First-principles data

[r2SCAN+rVV10] TaW3Se4Te4 (P3m1), point defect V_Se^× (site 3 of 4), 36-atom simulation cell: mean radial displacement of the defect's first coordination shell (positive outward) = 0.507 Å, maximum host-atom displacement Δr_max = 1.774 Å
[DFT (PBE)] Ta (Im-3m), Mn substituting for Ta, 3.12% Mn: D(E) averaged from about 0.4 eV below to about 0.4 eV above EF = 1.216 states/eV per atom
[DFT (PBE)] CdHgZnTe3, (010)-oriented film, ~9 Å slab cut parallel to {100} of the tetragonal parent structure, with S occupying the outermost Te sites: ionization energy = 5.5 eV
[DFT (PBE)] HfZr3O8 (Amm2), N substituting for O (site 1 of 6), 12.5% N: computed largest Eg near the Fermi energy = 2.756 eV, computed HOMO-LUMO energy gap ΔEHL = 0.230 eV
[AM05] GaAl4P4As (R3m), (11-20) face, thickness t = 5.8 Å (remark: doubtful: it includes the strain energy of another functional's geometry): γ_surf = 1.0 J m-2
[DFT (PBE)] CsTlP2S6 (Imm2), (100) surface, 14.2 Å film (remark: doubtful: it includes the strain energy of another functional's geometry): γ_surf = 0.1 J m-2
[PET-MAD-S 1.6 (machine-learned potential)] rutile MgF2: volume = 11 A^3/atom; vs experiment: volume 10.87 Å³/atom (diffraction)
[r2SCAN meta-GGA] MgCuSn (F-43m), point defect Li_Mg, 1 of 8 replaced: substitutional energy = 0.2 eV
[DFT (PBE)] PtNiAg2Al6 (Cm): D(E) averaged from about 0.4 eV below to about 0.4 eV above EF = 0.202 states/eV per atom
[DFT (PBEsol)] LiAsSe2 (Cc), (010) face, thickness t = 8.1 Å: average nearest-neighbor distance ⟨dNN⟩ = 2.436 Å, slab thickness between the outermost nuclei = 5.539 Å, minimum atomic pair distance r_min = 2.321 Å
[DFT-LDA] Fe, (110)-oriented film, t ≈ 14 Å, outermost Fe atoms replaced with Ru: D(E) averaged from about 0.2 eV below to about 0.2 eV above EF = 1.172 states/eV per atom, spin polarisation of the electronic states near the Fermi level = 17.71 %, largest atomic spin magnetic moment = 2.185 Bohr magnetons
[r2SCAN meta-GGA] Cd8SSeTe6 (Pmm2): enthalpy of formation = -0.6 eV per atom
[DFT-LDA] β-GaAlO3, (001) face, thickness t = 11.0 Å: γ_surf = 2.4 J m-2
[PET-OMAD-S (machine-learned potential)] TiHfCN (P4/mmm), point defect V_Hf^×, biaxial ε∥ = -1%, (001) plane in the ordered lattice's basis, cell size 32 atoms, μi at pure-element values: energy of formation = 5.4 eV
[r2SCAN meta-GGA] Bi2InSbTe6, sheet (remark: doubtful): ionization energy = 5.3 eV
[DFT (PBE)] PbSiC2 (P3m1), point defect Al_Si (site 2 of 3), 1 of 9 replaced (remark: doubtful): net spin magnetisation per cell = 0.000 Bohr magnetons, largest atomic spin magnetic moment = 0.000 Bohr magnetons
[SevenNet-0 (machine-learned potential)] ordered Hf0.5Zr0.5Si (Pmc2_1), (010) face, thickness t = 5.3 Å: γ_surf = 2.1 J m-2
[MACE-MPA-0 (machine-learned potential)] Al4TaNb3O16 (Immm): volume = 11 A^3/atom
[DFT (PBE)] h-TiAl2, (010) face, thickness t = 17.9 Å: D(E) averaged from about 0.2 eV below to about 0.2 eV above EF = 0.439 states/eV per atom
[DFT (PBEsol)] Sn3GeSi2N8 (Pm), neutral Si-on-Sn antisite (site 1 of 3), 28-atom cell, from the pure elements: energy of formation = -3.2 eV
[DFT-LDA] IrCuAl4 (I422), (100) face, thickness t = 12.1 Å: D(E) averaged from about 0.2 eV below to about 0.2 eV above EF = 0.408 states/eV per atom
[SevenNet-l3i5 (machine-learned potential)] fcc Ir (Fm-3m), neutral O interstitial, 27-atom cell, from the pure elements: energy of formation = 2.8 eV
[DFT (PBE)] ordered Si0.5Sn0.375Ge0.125 (Pm-3m): volume = 22 A^3/atom
[DFT (PBE)] IrRhPt2O8 (Pmmm): D(E) averaged from about 0.4 eV below to about 0.4 eV above EF = 0.530 states/eV per atom
[r2SCAN meta-GGA] Ge2BiSbTe5 (Cm), (010) face, thickness t = 6.2 Å: computed Eg (direct) = 0.956 eV
[WC] ordered In0.5Al0.5Sb (P3m1): computed Eg (direct) = 0.291 eV
[rev-vdW-DF2] HfTa2ZrSi4 (Pmm2), biaxially strained by +2% in the (001) plane ({10-10} in parent hexagonal indices): D(E) averaged from about 0.4 eV below to about 0.4 eV above EF = 0.466 states/eV per atom
[r2SCAN meta-GGA] IrPtGe2 (Pmn2_1), (100) face, thickness t = 5.5 Å: D(E) averaged from about 0.4 eV below to about 0.4 eV above EF = 0.430 states/eV per atom
[MACE-MPA-0+D3(BJ) (machine-learned potential)] CdMnSe2 (R3m): B0 = 44 GPa
[DFT (PBEsol)] ordered Mg0.25Zn0.75O (P3m1), point defect V_O^× (site 3 of 4), 32 atoms per supercell, pure elements as reference: energy of formation = 5.3 eV
[DFT (PBE)] Ta3NbSi4C8 (I-4m2), point defect V_Si^×, 32-atom simulation cell: D(E) averaged from about 0.4 eV below to about 0.4 eV above EF = 0.362 states/eV per atom
[DFT (PBE)] TiVSi4 (Amm2), (010) face, thickness t = 5.2 Å: average nearest-neighbor distance ⟨dNN⟩ = 2.476 Å, slab thickness between the outermost nuclei = 3.840 Å, minimum atomic pair distance r_min = 2.407 Å